{"formula": "gray tin (Sn)", "xc": "rVV10", "K0 [GPa]": 35, "experiment": "bulk modulus = 42.6 GPa (α (diamond cubic))"}
{"formula": "trigonal Zn₂Cd₂SeSTe₂", "sg": "P3m1", "xc": "DFT (PBEsol)", "crystal density [g/cm^3]": 5.508, "⟨dNN⟩ [Å]": 2.495, "lattice parameter along the a axis [Å]": 4.252, "cell length c [Å]": 13.90, "average distance from the Cd site to its 4 nearest neighbors [Å]": 2.651}
{"formula": "monoclinic tungsten molybdenum selenide (WMoSe₄)", "sg": "Pm", "xc": "PBE+D3(BJ)", "atomic volume [A^3/atom]": 20.3}
{"formula": "Sr2InTaO6", "sg": "P21/c", "xc": "MACE-MPA-0 (machine-learned potential)", "structural energy difference relative to the C2/m form [meV/atom]": -5.78}
{"formula": "orthorhombic intermetallic Ni₃Cu₃Sn₂", "sg": "Pmm2", "case": "+2% (100) biaxial strain", "xc": "PET-OMat-S (machine-learned potential)", "total energy per atom referenced to zero strain [meV/atom]": 6.717, "average in-plane stress (σxx + σyy)/2 (tensile > 0) [GPa]": 3.749}
{"formula": "rutile-type SiO₂", "xc": "MACE-MPA-0 (machine-learned potential)", "C44 [GPa]": 226.6, "νH": 0.210, "speed of sound (longitudinal, polycrystalline) [km/s]": 11.60, "polycrystalline shear wave velocity [km/s]": 7.028, "Debye temperature derived from elastic moduli [K]": 1150, "experiment": "C44 = 258 GPa (single crystal, Brillouin scattering), Poisson's ratio = 0.217 (single crystal, Hill average of measured single-crystal constants), longitudinal speed of sound = 11.92 km/s (stishovite, 300 K), transverse speed of sound = 7.16 km/s (stishovite, 300 K), Debye temperature = 1183 K (single crystal, from elastic constants, mean sound speed from measured single-crystal elastic constants)"}
{"formula": "beta-Si₃N₄", "sg": "P6₃/m", "case": "initially P63/m", "xc": "DFT (PBE)", "remark": "without LO-TO splitting", "highest-frequency Γ mode without LO–TO splitting [1/cm]": 1028, "experiment": "highest zone-centre phonon = 1045 cm⁻¹ (beta, ceramic, 300 K, micro-Raman)"}
{"formula": "Sn3Si2Ge5", "sg": "R3m", "case": "+1.6% uniaxial strain along [0001]", "xc": "revPBE+D3(BJ)", "mean density of states in a window of roughly ±0.2 eV centred on EF [states/eV per atom]": 0.067}
{"formula": "Ti2TaCo3", "sg": "P4/mmm", "xc": "SevenNet-l3i5 (machine-learned potential)", "C44 [GPa]": 17.46}
{"formula": "monoclinic intermetallic ScVMo₂", "sg": "P2/m", "case": "-1.5% (010) biaxial strain", "xc": "DFT (PBEsol)", "atomic volume [A^3/atom]": 15.5}
{"formula": "tetragonal strontium rhodium oxide (Sr₂RhO₄)", "sg": "I4/mmm", "xc": "DFT (PBEsol)", "atomic volume [A^3/atom]": 13.4}
{"formula": "L12 Pt3In", "sg": "Pm-3m", "xc": "RPBE", "computed band gap Eg [eV]": 0.00, "experiment": "band gap = 0 eV (Cu3Au type, a metal, no gap)"}
{"formula": "rhombohedral indium manganese fluoride (InMnF₃)", "sg": "R3m", "xc": "DFT (PBEsol)", "G_VRH [GPa]": 18.84, "VRH-averaged elastic modulus E [GPa]": 51.42, "C11 [GPa]": 92.38, "C12 [GPa]": 55.77, "C13 [GPa]": 51.65, "C33 [GPa]": 73.90}
{"formula": "rhombohedral bismuth iron aluminum oxide (BiFe₂AlO₆)", "sg": "R3", "case": "-4.5% (0001) biaxial strain", "xc": "HSE06 hybrid DFT", "net spin moment [μB per atom]": 0.00}
{"formula": "tetragonal titanium oxide (TiO₂)", "sg": "P4₂/nmc", "case": "lattice fixed to that of ZrO₂", "xc": "GW (G0W0 from PBE)", "computed smallest direct gap [eV]": 3.119, "experiment": "unstrained TiO2 (anatase, I41/amd): smallest direct gap = 3.5 eV"}
{"formula": "tetragonal intermetallic Ca₃LaPb₈", "sg": "P4̄m2", "xc": "r2SCAN meta-GGA", "mean density of states in a window of roughly ±0.4 eV centred on EF [states/eV per atom]": 0.523}